DFT results

compound	space group	case	theory	remark	result	experiment
Sn$_2$Si$_3$C$_2$Ge$_3$	Cm, monoclinic	point defect $\mathrm{Ga_{Sn}}$ (3-fold site), 1 in 6	LDA	-	electronic density of states near the Fermi level (within about 0.4 eV) 0.169 states/eV per atom	-
dihafnium sulfide (Hf$_2$S)	P6$_3$/mmc, hexagonal	-	PBEsol	-	ΔH$_f$ -1.12 eV/atom	-
Re$_2$Nb$_2$TaSc	Imm2, orthorhombic	point defect $\mathrm{Zr_{Nb}}$, 25% Zr	PBE	-	unit-cell edge length a 5.305 Å; lattice constant b 5.544 Å; c-axis lattice parameter 7.524 Å; average nearest-neighbor distance at the 6-coordinate dopant site 2.745 Å; atomic volume change ΔΩ/Ω$_0$ 1.730 %	-
TaHfSi	Ima2, orthorhombic	(010) face, 12.6 Å film	SevenNet-l3i5 (machine-learned potential)	-	surface energy σ 2.36 J m⁻²	-
Al$_4$Ag$_3$	I4/mmm, tetragonal	point defect $\mathrm{Cu_{Ag}}$ (next to 12 Ag), 1 in 15	r²SCAN	-	unit-cell edge length a 2.850 Å; c-axis lattice parameter 28.07 Å; average nearest-neighbor distance at the 12-coordinate dopant site 2.858 Å; atomic volume change ΔΩ/Ω$_0$ -0.993 %	-
lithium niobite (LiNbO$_2$)	P6$_3$/mmc, hexagonal	(11-20) face, 7.2 Å film	r²SCAN	-	surface energy σ 2.41 J m⁻²	-
FeB-type NiY	-	-	PBE	doubtful: it includes the strain energy of another functional's geometry	ΔH$_f$ -0.44 eV/atom	-
Co3Ag3Cu3In2Pd	P3m1	-	PBEsol	-	density 9.025 g cm⁻³; average distance from each atom to its closest neighbor 2.541 Å; unit-cell edge length a 4.867 Å; c-axis lattice parameter 9.211 Å; In–neighbour distance averaged over the 9 closest atoms 2.735 Å; Pd–neighbour distance averaged over the 9 closest atoms 2.691 Å	-
tetragonal PdBi$_2$	-	-	PBE+D3(BJ)	-	average volume per atom 24.0 Å³ per atom	volume 24.46 Å³/atom (diffraction)
CoFe	P-6m2	(11-20) surface, 6.1 Å film	PBE	doubtful	magnetic moment per atom 2.26 μB/atom	-
stannic oxide (SnO$_2$)	P3$_1$21, trigonal	(0001) face, 8.3 Å film	PBEsol	-	E$_{vac}$ − E$_{CBM}$ 5.62 eV	SnO2 (rutile, P42/mnm): electron affinity 4.5 eV (approximate, from conduction band minimum versus vacuum)
CsHSO4	P21/c	-	PBEsol	-	unit-cell edge length a 8.174 Å; lattice constant b 5.785 Å; c-axis lattice parameter 11.02 Å; density 3.375 g cm⁻³; average distance from each atom to its closest neighbor 1.570 Å; β (conventional cell) 119.7 degrees	a = 8.214, b = 5.809, c = 10.984 Å (296 K, X-ray diffraction, on the paper's own axes), density 3.352 g/cm³ (289 K)
TiZrSr$_2$O$_6$	I4/m, tetragonal	point defect $\mathrm{V_{O}}^{0}$ (site 2 of 2), 40-atom cell, from the pure elements	r²SCAN+D3(BJ)	doubtful: it includes the strain energy of another functional's geometry	E$_f$ 6.75 eV	-
Cr$_3$VTe$_6$	R-3, rhombohedral	-	revPBE	-	electronic density of states near the Fermi level (within about 0.4 eV) 0.379 states/eV per atom; spin polarization near E$_F$ 63.49 %; maximum site-projected spin moment 2.911 μ_B	-
wurtzite gallium(III) nitride	P6$_3$mc, hexagonal	(10-10) face, 5.6 Å film	PBE	-	surface energy σ 1.41 J m⁻²	-
Cd5SeTe4	R3m	-	SevenNet-l3i5 (machine-learned potential)	-	average volume per atom 35.1 Å³ per atom	-